Computed values

| compound | space group | system | expt. | method | remark | theoretical lowest direct band-gap energy E_dir [eV] |
|---|---|---|---|---|---|---|
| ordered Mg0.5Hg0.5Se | Pm | (001) in-plane biaxial strain of -0.5% | - | DFT-LDA | - | 0.483 |
| GaB2N2P | P3m1 | at 16 GPa | - | HSE06@PBE | - | 1.896 |
| InGa2N3 | I-4m2 | (001) in-plane biaxial strain of -2% | - | PBE+D3 | - | 0.767 |
| Bi2ScAlO6 | P4/mmm | at 4 GPa | - | GGA-PBE | - | 1.051 |
| LiBeBi | P4/nmm | - | - | GW (G₀W₀@PBE) | - | 0.960 |
| LaLuAl2O6 | P4/mmm | at 7.5 GPa | - | HSE06@PBE | - | 5.497 |
| MgCd2Zn2Te5 | Imm2 | - | - | DFT-LDA | - | 1.060 |
| CdGe2I6 | P-3m1 | +2.25% [11-20]/[1-100] shear strain | - | rev-vdW-DF2 | - | 2.005 |
| BaSn3O4 | - | sheet | - | HSE06@PBE | - | 2.552 |
| ordered SrBr0.5I1.5 | P3m1 | - | - | PBE+D3(BJ) | - | 3.989 |
| CdInAlO4 | Imma | +3.38% [001]/[100] shear strain | - | HSE06@PBE | - | 2.852 |
| ordered ZnS0.5Se0.5 | P3m1 | (0001) in-plane biaxial strain of +1.5% | - | DFT-LDA | - | 1.475 |
| Sr2BiTaO6 | Pmm2 | at 8 GPa | - | vdW-DF2 | doubtful: it relaxed to a cell whose proportions differ from the given one's by over 8% | 2.275 |
| zirconium(IV) silicate (ZrSiO4) | Cmmm | - | - | GW (G₀W₀@PBE) | - | 3.115 |
| 1T-hafnium(IV) selenide | P-3m1 | (0001) in-plane biaxial strain of +1% | unstrained HfSe2 (1T, P-3m1): smallest direct gap 2.02 eV (reflectivity) | PW91 | - | 1.275 |
| HfPtS4 | P2/m | - | - | GW (G₀W₀@PBE) | doubtful: the step to a band edge, which was taken from another method's bands, may not hold here | 1.515 |
| cubic perovskite caesium calcium fluoride | Pm-3m | (001) in-plane biaxial strain of +3% | - | GGA-PBEsol | - | 6.485 |
| ordered Ge0.125Si0.875 | C2/m | (010) in-plane biaxial strain of -0.75% | - | HSE06@PBE | - | 1.184 |
| LaBi2O4Cl | P4/mmm | +2.25% [110]/[001] shear strain | unstrained LaBi2O4Cl (P21/c): band gap 2.79 eV (powder, optical absorption edge) | PBE0@PBE | - | 3.420 |
| GaAl2N3 | P3m1 | +2% biaxial strain in the (11-20) plane | GaAl2N3 (alloy, P63mc): band gap 4.87 eV (film, optical transmittance and reflectance) | GW (G₀W₀@PBE) | - | 3.757 |
| monoclinic NaOH | P21/m | -3% uniaxial strain along [100] | - | HSE06@PBE | - | 4.658 |
| cubic diamond (carbon) | - | (001) biaxial strain, ε∥ = +3.6%, ε⊥ = 0 | unstrained C (diamond, Fd-3m): smallest direct gap 7.02 eV (single crystal, 295 K, type IIb, optical) | GW (G₀W₀@PBE) | - | 6.533 |
| WSSe | P-3m1 | +2.4% uniaxial strain along [1-100], other dimensions held | WSSe (alloy, P63/mmc): optical gap 1.77 eV (1 layer, micro-photoluminescence peak) | WC | - | 1.560 |
| InGaSeTe | R3m | (0001) in-plane biaxial strain of -3% | - | PBE+D3(BJ) | doubtful: the gap is so narrow that the bands may be crossed or inverted | 0.031 |
| CdZnSSe | Pmm2 | (010) in-plane biaxial strain of +1% | Cd0.5Zn0.5S0.5Se0.5 (wurtzite, P63mc): band gap 2.45 eV (film, 300 K, optical transmission) | r2SCAN meta-GGA | - | 1.351 |
| Ga2AlAs3 | Imm2 | (001) biaxial strain, ε∥ = +1.5%, ε⊥ = 0 | - | HSE06@PBE | - | 1.390 |
| rubidium chloride (RbCl) | P63/mmc | - | RbCl (Fm-3m): band gap 8.3 eV | MS2 | - | 5.138 |
| Ba3HfTi2O9 | Amm2 | [001] axis strained uniaxially by -1.2% | - | SCAN | - | 3.227 |
| In4Ga4S3Se5 | P3m1 | - | - | PBE0@PBE | - | 1.909 |
| TiSiN2O | Cc | (001) in-plane biaxial strain of -1.2% | - | HSE06+D3(BJ) | - | 3.897 |
| In2GaAlSe6 | R3 | - | - | r2SCAN meta-GGA | - | 0.341 |
| Sc2SeTe2 | R3m | - | - | DFT-LDA | - | 0.970 |